Lattice constant a, by material and method

TiPtAl (P63/mmc)
- calculated, DFT (r2SCAN): 4.407 Å
- measured: 4.393 Å (single crystal, single-crystal X-ray diffraction)

TmZrSb (I4/mmm)
- calculated, DFT (PBEsol): 4.271 Å
- measured: 4.174 Å (powder X-ray diffraction)

CaAu2Si2 (I4/mmm)
- calculated, DFT (PBEsol): 4.308 Å
- calculated, DFT (r2SCAN): 4.332 Å
- calculated, DFT (PBE): 4.379 Å
- measured: 4.32 Å (ThCr2Si2 type, single crystal, X-ray diffraction)

ZrPt8 (I4/mmm)
- calculated, DFT (r2SCAN): 8.443 Å
- measured: 8.413 Å (polycrystal, X-ray diffraction at room temperature)
- measured: 8.411 Å (polycrystal, X-ray diffraction at room temperature)

1:2 ordered perovskite Ba3MgNb2O9
- calculated, r2SCANh: 5.772 Å
- calculated, hybrid DFT (HSE06): 5.77 Å
- calculated, PBE+D3: 5.781 Å
- calculated, PBE0: 5.769 Å
- calculated, DFT-LDA: 5.696 Å
- calculated, DFT (r2SCAN): 5.782 Å
- calculated, DFT (PBEsol): 5.751 Å
- calculated, DFT (PBE): 5.824 Å
- measured: 5.774 Å (diffraction)
- measured: 5.8 Å (powder X-ray diffraction)
- measured: 5.775 Å (diffraction)

HfRhSn (P-62m)
- calculated, DFT (r2SCAN): 6.806 Å
- measured: 7.318 Å (Fe2P type)

Na3AsS4 (P-421c)
- calculated, DFT (PBEsol): 6.968 Å
- calculated, DFT (PBE): 7.098 Å
- measured: 7.041 Å (298 K, powder XRD)

Be (Im-3m)
- calculated, DFT (r2SCAN): 2.502 Å
- calculated, DFT (PBEsol): 2.495 Å
- measured: 2.55 Å (bcc)
- measured: 2.551 Å (β, bcc, high-temperature phase)

cubic perovskite NdCoO3
- calculated, DFT (PBE): 3.789 Å
- measured: 3.77 Å (diffraction)
- measured: 3.777 Å (perovskite)

KBH4 (P42/nmc)
- calculated, PBE0: 4.725 Å
- calculated, DFT (PBEsol): 4.636 Å
- calculated, DFT (PBE): 4.751 Å
- calculated, HSEsol: 4.638 Å
- calculated, rVV10: 4.63 Å
- calculated, r2SCAN+D3: 4.627 Å
- calculated, rev-vdW-DF2: 4.656 Å
- calculated, optB88-vdW: 4.646 Å
- measured: 4.684 Å (low-temperature tetragonal, below 197 K)
- measured: 4.7 Å (10 K, X-ray powder diffraction)

Ba5Co5O14 (P-3m1)
- calculated, DFT (r2SCAN): 5.645 Å
- measured: 5.645 Å (X-ray and neutron diffraction)

SrAgTeF (P4/nmm)
- calculated, hybrid DFT (HSE06): 4.346 Å
- calculated, DFT (PBEsol): 4.297 Å
- calculated, DFT (r2SCAN): 4.333 Å
- measured: 4.34 Å

Sc3CPb (Pm-3m)
- calculated, DFT (PBEsol): 4.51 Å
- calculated, DFT (PBE): 4.56 Å
- measured: 4.528 Å (cubic antiperovskite)

U2Rh2In (P4/mbm)
- calculated, DFT (PBEsol): 7.54 Å
- measured: 7.553 Å (X-ray diffraction)

B2 TiTc
- calculated, DFT (PBEsol): 3.066 Å
- measured: 3.091 Å (CsCl type, annealed at 700 °C, X-ray diffraction)

MgZn2-type ScFe2
- calculated, DFT-LDA: 4.745 Å
- calculated, hybrid DFT (HSE06): 5.139 Å
- calculated, revPBE+D3: 4.838 Å
- calculated, revTPSS: 4.851 Å
- calculated, DFT (PBEsol): 4.824 Å
- calculated, DFT (PBE): 4.907 Å
- calculated, B3LYP: 5.141 Å
- calculated, rev-vdW-DF2: 4.856 Å
- measured: 4.953 Å (C14 MgZn2 type, polycrystal, X-ray diffraction)
- measured: 4.974 Å (300 K, powder XRD)